Simulation summary

Calculations on SnIn₁₅Rh₄Ca₄ (Amm2) with PBEsol yield a density of states within about 0.4 eV of the Fermi energy of 0.253 states/eV per atom. Calculations on Nb_Mo (q = 0) (site 1 of 6) in Al₄Mo₁₁Nb (Amm2) (simulation box of 32 atoms) with PBEsol yield a density of states within about 0.4 eV of the Fermi energy of 0.413 states/eV per atom. Calculations on Sn_Ge (site 1 of 2) in La₈Ge₅Bi (I-4) (sublattice concentration 1/10) with r²SCAN+SOC yield a density of states within about 0.4 eV of the Fermi energy of 0.611 states/eV per atom. With OFR2, we obtain for V2Ru5Ir (Amm2) a density of states within about 0.4 eV of the Fermi energy of 1.128 states/eV per atom. Calculations on MgLa2 (Fmmm) with BLYP yield a density of states within about 0.4 eV of the Fermi energy of 1.263 states/eV per atom. With LDA, we obtain for Ge_Si (site 1 of 4) in Ni₃TiSi₈ (R-3m) (4.17% Ge doping) a density of states within about 0.4 eV of the Fermi energy of 0.397 states/eV per atom. With PBEsol, we obtain for Bi_Sb in Zr₅Sb₃Se (P6₃/mcm) (sublattice concentration 1/12) a density of states within about 0.4 eV of the Fermi energy of 0.581 states/eV per atom. With MVS, we obtain for Sb_Bi in BiNiTe (P3m1) (sublattice concentration 1/9) a density of states within about 0.4 eV of the Fermi energy of 0.423 states/eV per atom. With GAM, we obtain for As_Te in Cu₂AgSbTe₄ (I-42m) (sublattice concentration 1/20) a density of states within about 0.4 eV of the Fermi energy of 0.442 states/eV per atom. With r²SCAN+SOC, we obtain for Ba substituting for La (14-fold site) in La3Ir2 (R-3) (1 in 18) a density of states within about 0.4 eV of the Fermi energy of 0.726 states/eV per atom. Calculations on Ru_Al (site 2 of 2) in D022 vanadium trialuminide (sublattice concentration 1/27) with HSE12s yield a density of states within about 0.4 eV of the Fermi energy of 0.355 states/eV per atom. With r²SCAN+rVV10, we obtain for Vac_Br (q = 0) in VMnRbBr₆ (P312) (simulation box of 27 atoms) (remark: doubtful: the cells may be in different spin or electronic states, so their differences needn't come from the stated change) a density of states within about 0.4 eV of the Fermi energy of 0.210 states/eV per atom. Calculations on Mo substituting for Fe (site 1 of 4) in Fe13Ge3 (Pm-3m) (1 in 26) with r²SCAN yield a density of states within about 0.4 eV of the Fermi energy of 0.704 states/eV per atom, a spin polarisation of the electronic states near the Fermi level of -38.57 %, a M_tot per cell of 57.65 Bohr magnetons and a max. atomic spin moment ms of 2.791 Bohr magnetons. With r²SCAN, we obtain for ordered SrPd₂Ge₁.₅Si₀.₅ (P-4m2) a density of states within about 0.4 eV of the Fermi energy of 0.479 states/eV per atom. Calculations on Heusler GaMnCo₂ with r²SCAN+rVV10 yield a density of states within about 0.4 eV of the Fermi energy of 0.765 states/eV per atom, a spin polarisation of the electronic states near the Fermi level of 10.77 % and a max. atomic spin moment ms of 2.978 Bohr magnetons. As measured, it has an ordered moment of 3 μB (L21, for Mn). Calculations on Bi substituting for Ti (8-fold site) in Ti5Si3 (P63/mcm) (1 in 30) with PBEsol yield a density of states within about 0.4 eV of the Fermi energy of 0.750 states/eV per atom. Calculations on Cu_Co (next to 5 Co, 2 Nb and 6 Ti) in Co₆NbTi₅ (C2/m) (sublattice concentration 1/12) with HSE06 yield a density of states within about 0.4 eV of the Fermi energy of 0.434 states/eV per atom. Calculations on NbTe2Se (Pm) with HSE06+D3(BJ) yield a density of states within about 0.4 eV of the Fermi energy of 0.309 states/eV per atom. With PBEsol, we obtain for RaAs₃ (C2/m) a density of states within about 0.4 eV of the Fermi energy of 0.158 states/eV per atom. Calculations on AlGaPtSc (Cmc2₁) with TM yield a density of states within about 0.4 eV of the Fermi energy of 0.397 states/eV per atom. Calculations on a neutral Si vacancy (4-fold site) in Y2Pt4GeSi3 (P-4m2) (30-atom cell) with r²SCAN yield a density of states within about 0.4 eV of the Fermi energy of 0.446 states/eV per atom. Calculations on Ni₂CoRu₃Fe (Amm2) with PBEsol (remark: doubtful) yield a density of states within about 0.4 eV of the Fermi energy of 1.326 states/eV per atom, a spin polarisation of the electronic states near the Fermi level of -1.94 % and a max. atomic spin moment ms of 2.188 Bohr magnetons. Calculations on Zn₄MoZr (F-43m) with LDA (remark: doubtful: the average over energy may be far from the value at the Fermi level itself, and can even change the other way) yield a density of states within about 0.4 eV of the Fermi energy of 0.639 states/eV per atom. With r²SCAN, we obtain for IrNi₂V₃ (C2/m) a density of states within about 0.4 eV of the Fermi energy of 0.829 states/eV per atom and a formation energy referenced to the P4/mmm phases of VIr and VNi of -34.78 meV atom⁻¹. With r²SCAN, we obtain for Ni_Cu (q = 0) in CuNi₃Co₃ (P6₃/m) (simulation box of 28 atoms) a density of states within about 0.4 eV of the Fermi energy of 0.929 states/eV per atom, a spin polarisation of the electronic states near the Fermi level of -68.73 %, a M_tot per cell of 32.55 Bohr magnetons and a max. atomic spin moment ms of 2.009 Bohr magnetons. Calculations on Al₈Fe₄U (C2/m) with HSE06 yield a density of states within about 0.4 eV of the Fermi energy of 0.370 states/eV per atom, a spin polarisation of the electronic states near the Fermi level of -24.89 % and a max. atomic spin moment ms of 2.492 Bohr magnetons. When Al8Fe4U (I4/mmm) is measured, the ordered moment is 1.08 μB (single crystal, for Fe, 4.2 K, single-crystal neutron diffraction). With rVV10, we obtain for Se_Te (site 3 of 3) in monoclinic tantalum ditelluride (C2/m) (sublattice concentration 1/18) a density of states within about 0.4 eV of the Fermi energy of 0.429 states/eV per atom. With r²SCAN, we obtain for Be_Ni (14-fold site) in Ni₄Ti₃ (R-3) (sublattice concentration 1/16) a density of states within about 0.4 eV of the Fermi energy of 0.773 states/eV per atom. Calculations on V_Sn (q = 0) in Sn₂AlY (P4/mmm) (simulation box of 32 atoms) with r²SCAN yield a density of states within about 0.4 eV of the Fermi energy of 0.445 states/eV per atom. With r²SCAN, we obtain for TaNb2WC3 (R3m) a density of states within about 0.4 eV of the Fermi energy of 0.405 states/eV per atom. With HSE06, we obtain for Pt_Pd in In₇Pd₃ (Im-3m) (sublattice concentration 1/12) a density of states within about 0.4 eV of the Fermi energy of 0.189 states/eV per atom. Calculations on a neutral S vacancy (site 2 of 3) in WSn3S4Se4 (Cm) (24-atom cell) with WC yield a density of states within about 0.4 eV of the Fermi energy of 0.384 states/eV per atom.